With PET-MAD-S 1.6 (machine-learned potential), we obtain for orthorhombic TcPt$_{3}$O$_{6}$ in Cmmm, #65 (-1.5% biaxial strain parallel to (010)) (remark: doubtful: it relaxed to a cell whose proportions differ from the given one's by over 8%) an atomic volume of 11 Å³/atom. Calculations on hexagonal Ta$_{6}$FeSb$_{2}$ in P$\bar{6}$2m, #189 with AM05 yield a mean density of states in a window of roughly ±0.2 eV centred on E$_{F}$ of 0.610 states/eV per atom. With PET-MAD-S 1.6+D3(BJ) (machine-learned potential), we obtain for triclinic C$_{20}$H$_{20}$S$_{2}$ in P$\bar{1}$, #2 (pressure: 1 GPa) (remark: doubtful: it relaxed to a cell whose proportions differ from the given one's by over 8%) an atomic volume of 9 Å³/atom. As measured, C20H20S2 (P-1) at ambient pressure has a volume of 10.03 Å³/atom (300 K, diffraction). With TASK, we obtain for tetragonal LiSr$_{2}$AuO$_{4}$ in P4/mmm, #123 (+2% biaxial strain parallel to (001)) a calculated direct gap E$_{g}$,dir of 2.111 eV. Calculations on Ba4Zn3Al in Pmm2 (+0.75% shear strain between [100] and [001]) with r²SCAN yield a mean nearest-neighbor separation of 2.953 Å, a shortest bond length from Zn to its first coordination sphere of 2.483 Å and a maximum distance from Zn to its first-shell neighbors of 2.499 Å. With PET-OMat-S (machine-learned potential), we obtain for orthorhombic Ga$_{4}$AlB$_{3}$Sb$_{8}$ in Pmm2, #25 a lowest q = 0 optical phonon frequency ν$_{opt}$ (minus sign if imaginary) of 38.26 1/cm. Calculations on tetragonal Sc$_{5}$SbBi$_{4}$ in I4/m, #87 with MACE-MPA-0 (machine-learned potential) yield a ΔE$_{f}$ of -0.7 eV/atom. With rev-vdW-DF2, we obtain for rhombohedral ScSiS$_{3}$ in R$\bar{3}$, #148 an atomic volume of 21 Å³/atom. Calculations on rhombohedral Ag$_{3}$AuS$_{2}$ in R32, #155 with DFT-LDA yield a conduction-band effective mass of 0.38 m0. With optPBE-vdW, we obtain for cubic Mg$_{2}$SiSe$_{4}$ in Fd$\bar{3}$m, #227 a bulk modulus of 59 GPa. With r2SCAN0, we obtain for Cs2SeCl2Br4 in I4/mmm an atomic volume of 34 Å³/atom. Calculations on tetragonal Cr$_{2}$FeGaN in P4/mmm, #123 (+2.4% biaxial strain parallel to (001)) with HSE (remark: doubtful: the result may owe much to the strain of another method's geometry) yield a mean density of states in a window of roughly ±0.2 eV centred on E$_{F}$ of 0.205 states/eV per atom and a spin polarisation of the electronic states near the Fermi level of -27.53 %. With r²SCAN, we obtain for monoclinic In$_{5}$Te$_{6}$ in C2/m, #12 (-3% biaxial strain parallel to (010)) a mean density of states in a window of roughly ±0.4 eV centred on E$_{F}$ of 0.284 states/eV per atom, a total energy per atom referenced to zero strain of 12.80 meV atom⁻¹ and an avg. in-plane stress (+ = tension) of -2.281 GPa. Calculations on monoclinic hafnium sesquioxide in C2/m, #12 (uniaxially strained by +0.75% along [010]) with PET-OMAD-S (machine-learned potential) yield an atomic volume of 13 Å³/atom. Calculations on tetragonal Al$_{8}$Sn in I4/mmm, #139 with HSE (remark: without LO-TO splitting) yield a top zone-centre optical mode of 279 1/cm. Calculations on cubic TaCoNiAl in F$\bar{4}$3m, #216 with GGA-PBEsol yield an atomic volume of 13 Å³/atom.